With r2SCAN+D3(BJ), we obtain for CaMgP2Se6 (R3) a volume of 25 Å³ per atom.

Measurements on Ca3GeO (Imma) find an optical gap of 0.8 eV (from a Tauc plot for a direct gap, at room temperature, by diffuse reflectance, on a pressed powder). With HSE12s, we obtain for Ba substituting for Ca in cubic antiperovskite Ca3GeO (Pm-3m) (1 in 21) a theoretical widest gap near the Fermi level of 0.338 eV and a theoretical gap between filled and empty levels of 0.338 eV.

With hybrid DFT (HSE06), we obtain for a film with its surfaces parallel to the (10-10) planes of AuBi (≈12-Å-thick layer) a theoretical band gap of 0.0 eV.

With HSE12s, we obtain for the (11-20) facet of epsilon-indium sulfide (9.9 Å thick layer) an ionization energy of 6.9 eV.

With DFT (PBEsol), we obtain for Ge replacing Si (GeSi) (site 1 of 2) in beta-diplatinum silicide (5.56% Ge-doped) a density of states within about 0.4 eV of the Fermi level of 0.207 states/eV per atom.

With mBEEF, we obtain for Na3Bi3ZrS8 (R-3m) (remark: doubtful: it includes the strain energy of another functional's geometry) a formation energy of -1.0 eV per atom.

Calculations on V substituting for Hf (site 2 of 2) in Hf2ZrTi3N6 (P3m1) (1 in 8) with DFT (r2SCAN) yield a lattice constant a of 3.036 Å, a lattice constant c of 15.84 Å, a mean distance from the doped site to its 6 nearest neighbours of 2.178 Å and a change in volume per atom of -1.204 %.

With DFT (LDA), we obtain for the (1 1 0) facet of Pb2SnS3 (Pmmn) (11.7 Å thick layer) (remark: doubtful: it includes the strain energy of another functional's geometry) a surface energy of 0.4 J/m².

With MS-PBEl, we obtain for Cu2GeS3 (Imm2) a density of states within about 0.4 eV of the Fermi level of 0.111 states/eV per atom.

With DFT (r2SCAN), we obtain for the (0 0 1) facet of NaCrF6 (Fm-3m) (4.1 Å thick layer) an electron affinity of 7.4 eV.

Calculations on a neutral H interstitial in Nb10Ge7 (P-31m) (34-atom cell, Nb-rich) with hybrid DFT (HSE06) (remark: doubtful: it includes the strain energy of another functional's geometry) yield a formation energy of -0.1 eV.

Calculations on the (1 0 1) facet of ordered NiGa0.8Al0.2 (P4/mmm) (8.5 Å thick layer) with HSE12s yield a density of states within about 0.2 eV of the Fermi level of 0.354 states/eV per atom.

Calculations on the (0 1 0) facet of BaMgSi (Pnma) (4.8 Å thick layer) with PBEsol+D3 yield an ionization energy of 1.2 eV.

Calculations on the (0 0 1) facet of FeCo2 (C2/m) (4.0 Å thick layer) with DFT (PBEsol) yield a magnetic moment of 2.1 μB per atom.

With MS0, we obtain for the (010) surface of HfGeO4 (P21212) (10.0 Å film) an electron affinity of 3.2 eV.

With DFT (r2SCAN), we obtain for Ga2Sc3InN6 (P1) a volume of 14 Å³ per atom.